| Formula | Space group | Case | Functional | Remark | Result | experiment |
|---|---|---|---|---|---|---|
| KF | Fm-3m | - | MS2 | - | average volume per atom 19 A^3/atom | volume = 19.11 Å³/atom (diffraction) |
| La3ScO6 | R3 | (0001)-plane biaxial strain: +0.8% | PET-OMAD-S+D3(BJ) (machine-learned potential) | - | average volume per atom 17 A^3/atom | - |
| NbWO5 | I4mm | - | PET-OMAD-S (machine-learned potential) | without LO-TO splitting | highest Γ-point phonon frequency 965 cm-1 | - |
| LaIn2 | Imma | - | r2SCAN | - | average volume per atom 28 A^3/atom | - |
| GeBi2Te4 | R-3m | -3% biaxial strain in (0001), no Poisson relaxation | rVV10 | without LO-TO splitting | highest Γ-point phonon frequency 151 cm-1 | unstrained GeBi2Te4 (R-3m): highest zone-centre phonon = 159.8 cm⁻¹ (single crystal, 4 K, Raman scattering) |
| Hf2ZrTiO8 | P-42m | -0.75% uniaxial strain along [100] | PBEsol | doubtful | orientationally averaged effective hole mass (harmonic average) 2.295 mₑ | - |
| ZrW2 | Fd-3m | (001)-plane biaxial strain: -3.6% | PW91+SOC | - | density of states within about 0.2 eV of the Fermi energy 0.533 states/eV per atom | - |
| ordered GeS0.25Se0.5Te0.25 | Pm | - | rev-vdW-DF2 | - | orientationally averaged effective hole mass (harmonic average) 0.541 mₑ | - |
| B2NP | P-6m2 | P = 6 GPa | rev-vdW-DF2 | - | average volume per atom 11 A^3/atom | - |
| Mg3ZnSe4 | P3m1 | - | PET-OMAD-S (machine-learned potential) | - | arithmetic mean of the Voigt and Reuss shear moduli 14.50 GPa; E_Hill 39.60 GPa; elastic constant C11 68.55 GPa; elastic constant C12 40.89 GPa; elastic constant C13 35.61 GPa; elastic constant C33 81.28 GPa | - |
| zinc blende ZnS | F-43m | (001)-plane biaxial strain: -1.2% | PBE | - | calculated electronic band gap 2.0 eV | unstrained ZnS (F-43m): band gap = 3.7 eV (295 K, optical transmission) |
| Mg2TiB6 | C2/m | - | PBE | - | density of states within about 0.2 eV of the Fermi energy 0.238 states/eV per atom | - |
| LaFe3Si2 | P6/mmm | -2.4% biaxial strain in the (0001) plane | MACE-MPA-0 (machine-learned potential) | - | strain energy per atom 14.69 meV/atom; mean biaxial stress (tension positive) -6.957 GPa | - |
| ordered GaSe0.5S0.5 | P3m1 | - | HSE06@PBE | - | calculated lowest direct bandgap 2.021 eV | - |
| TiSi3O8 | C2 | - | PBE | - | calculated lowest direct bandgap 4.392 eV | - |
| Cd3S2Se | P3m1 | - | PBE+D3(BJ) | - | ΔHf -0.6 eV per atom | - |